compound  symmetry  system  method  remark  result  experiment
BaO5Tm2Zn  Pnma, no. 62  -  PBE+D3  -  unit-cell parameter a 12.186 Å; cell parameter along the b axis 5.650 Å; c-axis length 6.987 Å  a = 12.255, b = 5.678, c = 7.019 Å (diffraction, on the paper's own axes)
FeSi-type osmium monosilicide  P213, no. 198  -  vdW-DF-cx  -  ΔEf -0.36 eV atom⁻¹  formation enthalpy = -65.2 kJ/mol (298 K)
CeIn3  Pm-3m, no. 221  -  HSEsol  in its own antiferromagnetic order  magnetic moment per atom 0.00 μB/atom  -
thallium lead triiodide (TlPbI3)  Cmcm, no. 63  -  PBE  -  ΔEf -0.66 eV atom⁻¹  -
cubic zirconium tungstate  P213, no. 198  at the r²SCAN equilibrium geometry  LC-ωPBE  -  computed minimum vertical gap between the valence and conduction bands 10.82 eV  band gap = 4.0 eV
trimanganese silicide (Mn3Si)  Fm-3m, no. 225  -  rVV10  -  ΔEf -0.30 eV atom⁻¹  formation enthalpy = -25.6 kcal/mol (298 K)
face-centered cubic elemental rhodium  -  -  r2SCAN  -  cohesive energy per atom 5.42 eV atom⁻¹  cohesive energy = 5.77 eV per atom (298 K)
tungsten(VI) oxytetrafluoride (WOF4)  P-1, no. 2  -  HSE06  it relaxed far from the starting structure  ΔEf -2.63 eV atom⁻¹  WOF4 (monoclinic, C2/m): formation enthalpy = -1445 kJ/mol
RbY(TeO3)2  Pnma  on the r2SCAN structure  r2SCAN0  -  computed energy gap 5.24 eV  -
AlNbNi2  Fm-3m, no. 225  -  HSE06  -  ΔEf -0.46 eV atom⁻¹  -
B1 rubidium fluoride  -  -  rev-vdW-DF2  -  computed energy gap 5.55 eV  band gap = 10.3 eV (NaCl structure)
rock-salt ytterbium(II) selenide  Fm-3m, no. 225  -  optB88-vdW  -  orientation-averaged shear modulus G 40.9 GPa; Young's modulus of a randomly oriented polycrystal 98.4 GPa; ν_iso 0.204; stiffness matrix element C11 145 GPa; stiffness matrix element C12 10.8 GPa; stiffness matrix element C13 10.8 GPa  -
beryllium telluride (BeTe)  F-43m, no. 216  at the r²SCAN equilibrium geometry  HISS  -  computed minimum vertical gap between the valence and conduction bands 4.88 eV  smallest direct gap = 4.1 eV (298 K)
L21 Co2MnSi  -  -  optB88-vdW  -  m_spin(Co) 1.06 μ_B; m_spin(Mn) 2.91 μ_B  ordered moment = 0.75 μB (Heusler, for Co), ordered moment = 3.6 μB (L21, for Mn)
CuS4V2  Fd-3m, no. 227  -  r2SCAN+D3  -  magnetic moment per atom 0.43 μB/atom  -
forsterite (dimagnesium silicate)  Pnma, no. 62  -  revPBE+D3  -  ΔEf -2.83 eV atom⁻¹  formation enthalpy = -2170.4 kJ/mol (olivine, 298.15 K)
rock-salt potassium iodide  -  -  r2SCAN0  -  stiffness matrix element C33 29.9 GPa; stiffness matrix element C44 4.0 GPa; stiffness matrix element C66 4.0 GPa  C44 = 3.7 GPa (rocksalt)
β-alumina (NaAl11O17)  -  -  optB88-vdW  -  stiffness matrix element C33 257 GPa; stiffness matrix element C44 37.5 GPa; stiffness matrix element C66 98.6 GPa  C33 = 245 GPa (beta alumina, single crystal, inelastic neutron scattering), C44 = 45 GPa (beta alumina, single crystal, optical interferometry), C66 = 108 GPa (beta alumina, single crystal, optical interferometry)
titanium dodecaberyllide (TiBe12)  I4/mmm, no. 139  -  revPBE+D3  -  ΔEf -0.15 eV atom⁻¹  -
orthorhombic CsPbBr3  Pnma  -  rev-vdW-DF2  it relaxed far from the starting structure  V/N 39.6 Å^3/atom  volume = 39.83 Å³/atom (diffraction)
uvarovite (Ca3Cr2O12Si3)  -  -  RPBE  -  orientation-averaged shear modulus G 80.4 GPa; Young's modulus of a randomly oriented polycrystal 200 GPa; ν_iso 0.245; stiffness matrix element C11 253 GPa; stiffness matrix element C12 69.3 GPa; stiffness matrix element C13 69.3 GPa  shear modulus = 92 GPa (uvarovite garnet), C11 = 304 GPa (uvarovite, garnet, single crystal, 298 K), C12 = 91 GPa (uvarovite, garnet, single crystal, 298 K)
LuPd3  Pm-3m  -  r2SCAN+rVV10  -  unit-cell parameter a 4.029 Å  a = 4.036 Å (diffraction)
disilver tungstate (Ag2WO4)  Pnn2, no. 34  -  r2SCAN  -  computed energy gap 1.87 eV  optical gap = 3.22 eV (at an unstated temperature, on a commercial sample)
rock-salt strontium monoselenide  -  -  PBE  -  unit-cell parameter a 6.302 Å  a = 6.232 Å